The (010) surface of ZrGa2 in Cmmm (6.5 Å film) was studied in vdW-DF-C09, where its N(E) within ~0.2 eV of E$_F$ equals 0.382 states/eV per atom.
A (100) slab of SiO$_2$ in I4$_1$/amd, No. 141 (slab thickness = 3.5 Å) was studied in PBEsol, where its electron affinity equals 3.13 eV. As measured, SiO2 (amorphous) has an electron affinity of 0.9 eV (300 K, approximate).
Ba$_2$TiO$_4$ in I4/mmm, No. 139 was studied in PET-OMat-S (machine-learned potential), where its volume equals 15.8 Å^3/atom. Experiment gives Ba2TiO4 (P21/c) a volume of 17.65 Å³/atom (diffraction).
Within MACE-MPA-0 (machine-learned potential), a (100) slab of Pd$_2$GaSb in Pmn2$_1$, No. 31 (slab thickness = 7.5 Å) is found to have a surface energy per unit area of 0.87 J/m2.
Within MACE-MPA-0 (machine-learned potential), Hf$_2$Zr$_2$CN$_3$ in P-3m1, No. 164 is found to have a formation energy of -1.52 eV atom⁻¹.
Within PBE, Na$_2$CdPb in F-43m, No. 216 is found to have a volume of 26.4 Å^3/atom. Measurements on Na2CdPb (F-43m) find a volume of 25.22 Å³/atom (diffraction).
Within HSEsol, the (110) surface of tetragonal zircon BiVO4 in I41/amd (7.7 Å film) is found to have an E$_{vac}$ − E$_{VBM}$ of 8.38 eV.
Within PBE, a Co dopant on a Cu site (site 1 of 2) in Cu$_2$InAlS$_4$ in I-4, No. 82 (substituted fraction x = 1/8) is found to have a total magnetization of the cell of 2.074 μ_B and a maximum spin magnetic moment on a single atom of 1.708 μ_B.
Within rev-vdW-DF2, a 2D slab of alpha-SnSe in Pnma, No. 62 (3 ML) is found to have an average nearest-neighbor distance of 2.757 angstrom, a thickness excluding van der Waals radii of 14.58 angstrom and a mean spacing of neighbouring layers of 5.825 angstrom.
Within HSE06@PBE, a (11-20) slab of Cd$_2$SSe in R3m, No. 160 (slab thickness = 6.3 Å) is found to have an E$_{vac}$ − E$_{VBM}$ of 6.33 eV.
A neutral O-site vacancy in tetragonal LiInO$_2$ (in-plane strain: +1.2% biaxial, plane: (001), cell size: 32 atoms, μ$_i$ = μ$_i$(pure element)) was studied in MACE-MPA-0+D3(BJ) (machine-learned potential), where its energy of formation equals 4.72 eV.
A neutral Se antisite on the S site in TiSnSSe$_3$ in P3m1, No. 156 (supercell of 24 atoms) was studied in PBE+D3(BJ), where its mean outward relaxation of the nearest neighbours around the defect equals 0.037 angstrom and its maximum change in position of a host atom equals 0.058 angstrom.
Mg$_2$Zn$_3$Cd$_3$O$_8$ in Pm, No. 6 was studied in WC, where its formation energy equals -1.63 eV atom⁻¹.
A (110) slab of B3 AlP (slab thickness = 5.8 Å) was studied in PBEsol, where its electron affinity equals 5.26 eV.
Within PW91, Pt in Fm-3m (remark: doubtful) is found to have a N(E) within ~0.4 eV of E$_F$ of 1.515 states/eV per atom.
Within PBE+D3(BJ), a Cd dopant on a Ga site in GaP in P3m1, No. 156 (substituted fraction x = 1/18) is found to have a theoretical largest energy gap near the Fermi level of 1.306 eV and a theoretical E$_{gap}$ (HOMO-LUMO) of 0.000 eV. When undoped GaP (sphalerite, F-43m) is measured, the band gap is 2.24 eV (298 K).